First-principles data

| crystal | symmetry | system | functional | remark | result | observed |
|---|---|---|---|---|---|---|
| Sr2Ca2Ni3F14 | No. 189 | - | PBE+U | - | magnetization M 0.1 μB/atom | - |
| β-Si3N4 | - | under uniaxial strain of +0.8% in the [0001] direction | PBE | - | me* 0.50 m_0 | Si3N4 (amorphous): electron mass = 0.5 m_e (film, approximate value) |
| PbGe4 | No. 119 | +3.6% (001) biaxial strain | optB88-vdW | - | N(E) within ~0.2 eV of EF 0.178 states/eV per atom; ΔE vs. the undeformed cell 14.75 meV atom⁻¹; mean in-plane stress (negative in compression) 2.205 GPa | - |
| Ge2CO2 | No. 119 | - | GW (G₀W₀@PBE) | - | calculated lowest direct bandgap 2.830 eV | - |
| VSSe | - | atomically thin sheet | HSE06 | - | magnetization M 0.3 μB/atom | - |
| hcp Ni | - | - | PBE | - | magnetization M 0.6 μB/atom | Ni (fcc, Fm-3m): saturation moment per atom = 0.6 μB |
| NiAs-type FeTe | - | under uniaxial strain of +1% in the [0001] direction | PBEsol | - | mean atomic volume 17 Å3/atom | unstrained FeTe (P63/mmc): volume = 17.67 Å³/atom (diffraction) |
| AuPdIn8 | No. 21 | - | MACE-MPA-0 (machine-learned potential) | - | bulk modulus B 42 GPa | - |
| LaCoPtSi2 | No. 119 | - | PBEsol | - | D_calc 8.894 g cm⁻³; average nearest-neighbor distance 2.545 Å; lattice constant a 4.085 Å; lattice constant c 10.05 Å; average distance from the Pt site to its 4 nearest neighbors 2.392 Å | - |
| rutile TiO2 | P42/mnm | +1.5% biaxial strain in the (001) plane | PBEsol | - | lattice constant a 4.660 Å; lattice constant c 2.912 Å; D_calc 4.194 g cm⁻³; average nearest-neighbor distance 1.941 Å; minimum first-shell coordination distance d_min of Ti 1.941 Å; maximum first-shell bond length around titanium 2.012 Å | unstrained TiO2 (rutile, P42/mnm): a = 4.58, c = 2.95 Å, density = 4.26 g/cm³ (specific gravity) |
| Sr3CdPtO6 | No. 167 | - | PBE | - | me* 0.40 m_0 | - |
| ZrTiN2 | No. 123 | 1.5 GPa | PBE | without LO-TO splitting | top zone-centre optical mode 555 cm-1 | - |
| Mg2YPO6 | Cc | on the lattice of Mg2YVO6 | PBE0 | - | calculated Eg 5.1 eV | - |
| Ba2TaZrO6 | No. 123 | 2.5 GPa | r2SCAN | - | N(E) within ~0.2 eV of EF 0.191 states/eV per atom | - |
| TiSiCSn | No. 31 | - | r2SCAN | doubtful: it includes the strain energy of another functional's geometry | formation energy 0.1 eV atom⁻¹ | - |
| SmPd2Ga2 | No. 139 | +1% (110) biaxial strain | LDA | - | magnetization M 1.2 μB/atom | - |
| KNaAl2Te4 | I422 | +3% uniaxial strain along [001] | PBEsol | without LO-TO splitting | top zone-centre optical mode 326 cm-1 | - |
| Hf3ZrS8 | C2/m | - | PET-OMat-S+D3(BJ) (machine-learned potential) | - | mean atomic volume 22 Å3/atom | - |
| Sn3Ge2SiN8 | Pm | +2% biaxial strain in the (001) plane | r2SCAN | - | lattice constant a 8.534 Å; lattice parameter b 3.280 Å; lattice constant c 8.352 Å; D_calc 5.292 g cm⁻³; average nearest-neighbor distance 1.870 Å; minimum first-shell coordination distance d_min of N 1.731 Å | - |
| LiNbO3 | No. 14 | under uniaxial strain of +1.5% in the [010] direction | PET-MAD-S 1.6 (machine-learned potential) | - | mean atomic volume 12 Å3/atom | unstrained LiNbO3 (R3c): volume = 10.63 Å³/atom (293 K, diffraction) |
| Cu2AuIn | F-43m | - | PET-MAD-S 1.6 (machine-learned potential) | - | mean atomic volume 16 Å3/atom | - |
| RbAu | No. 221 | - | PBE | - | me* 0.27 m_0 | - |
| WVSe2Te2 | No. 156 | in the WMoSe2Te2 lattice | rev-vdW-DF2 | - | magnetization M 0.1 μB/atom | - |
| Be12V | No. 139 | +0.5% (001) biaxial strain | PBEsol | - | mean atomic volume 8 Å3/atom | - |